Formula; Symmetry; System; lab value; Functional; Remark; Result
SrBi2O4; C2/m; +0.75% biaxial strain in the (100) plane; "SrBi2O4 (C2/m): a = 19.301, b = 4.356, c = 6.105 Å (X-ray powder diffraction, on the paper's own axes); unstrained SrBi2O4 (C2/m): density = 7.392 g/cm³ (from XRD lattice parameters)"; r²SCAN+D3(BJ); -; "length of lattice vector a 19.21 angstrom; cell length b 4.361 angstrom; unit cell dimension c 6.076 angstrom; calculated density 7.453 g/cm^3; nearest-neighbor distance averaged over all atoms 2.124 angstrom; shortest Bi–neighbor distance in the first coordination shell 2.008 angstrom"
V5Ge; Cmmm; -; -; LDA; doubtful: it includes the strain energy of another functional's geometry; E_f -0.18 eV per atom
In5AlN6; P3m1; -; -; HSE06; -; computed band-gap energy 1.07 eV
PdAuIn2; P4/mmm; -; -; PBEsol; -; elastic-constant Debye temperature TD 144.7 K
Rb3TaSeTe3; R3m; on the lattice of K3TaSeTe3; -; PBEsol; -; computed band-gap energy 1.34 eV
Pb4Sn2SeSTe4; Cm; -; -; vdW-DF-cx; doubtful: the gap is so narrow that the bands may be inverted; mh* (harmonic average over directions) 0.077 m_e
SrNiGe3; I4mm; -; -; r²SCAN; -; computed band-gap energy 0.00 eV
KMg2Cd2As3; R-3m; -; -; r²SCAN; -; "length of lattice vector a 4.447 angstrom; unit cell dimension c 35.93 angstrom; calculated density 4.349 g/cm^3; nearest-neighbor distance averaged over all atoms 2.732 angstrom"
LaSeF; P-6m2; -; -; LDA; -; bulk modulus B0 96 GPa
LiNbPtCd; F-43m; -; -; r²SCAN; -; mh* (harmonic average over directions) 0.266 m_e
Ca2PtO4; Cmmm; -; -; MACE-MPA-0 (machine-learned potential); -; "G_VRH 47.82 GPa; E_Hill 123.1 GPa; Hill-averaged Poisson ratio 0.287; polycrystalline longitudinal sound velocity 5.393 km/s; vt (polycrystal) 2.945 km/s; elastic-constant Debye temperature TD 400.1 K"
ZrAuGa; P63/mmc; -; -; WC; -; density of electronic states g(E) within roughly 0.2 eV on either side of the Fermi level 0.809 states/eV per atom